Computed values

Calculations on ThGe (Fm-3m) with PBE yield a volume per atom of 28 Å3/atom. As measured, it has a volume of 27.63 Å³/atom (diffraction).
Calculations on CuAlTeSe (I212121) with r2SCAN+D4 yield a volume per atom of 24 Å3/atom.
With r2SCAN+rVV10, we obtain for spinel Y2MgTe4 a volume per atom of 35 Å3/atom.
Calculations on La2NiGa3 (P6/mmm) with r2SCAN yield a volume per atom of 23 Å3/atom.
Calculations on sodium pentafluoroantimonate(III) (Na2SbF5) (P1) with r2SCAN yield a volume per atom of 15 Å3/atom.
Calculations on RaTh2Au2Si4 (P-6m2) with PBE yield a volume per atom of 24 Å3/atom.
With vdW-DF3-opt2, we obtain for Zr2PTe2 (R-3m) a volume per atom of 24 Å3/atom.
Calculations on Ba2Sr2Nb3O10 (I4/mmm) with r2SCAN+rVV10 yield a volume per atom of 14 Å3/atom.
Calculations on gold monosulfide (AuS) (C2/m) with r2SCAN+rVV10 yield a volume per atom of 22 Å3/atom.
With PBE, we obtain for Cs4Au7Sn2 (R-3m) a volume per atom of 33 Å3/atom. When Cs4Au7Sn2 (R-3m) is measured, the volume is 30.41 Å³/atom (diffraction).
Calculations on Mg3(BO3)2 (Pnnm) with r2SCAN yield a volume per atom of 9 Å3/atom. In experiments on Mg3(BO3)2 (Pnnm), the volume is 9.29 Å³/atom (diffraction).
With r2SCAN, we obtain for TbSc2Ni3Sb3 (I-4m2) a volume per atom of 20 Å3/atom.
Calculations on HfW2Au (P4/nmm) with r2SCAN+rVV10 yield a volume per atom of 17 Å3/atom.
With PBEsol, we obtain for Y2Ir2Al (Immm) a volume per atom of 20 Å3/atom.
With r2SCAN+rVV10, we obtain for LiGaSnS4 (I-4) a volume per atom of 23 Å3/atom.
With r2SCAN, we obtain for Pd3In5 (R-3m) a volume per atom of 21 Å3/atom.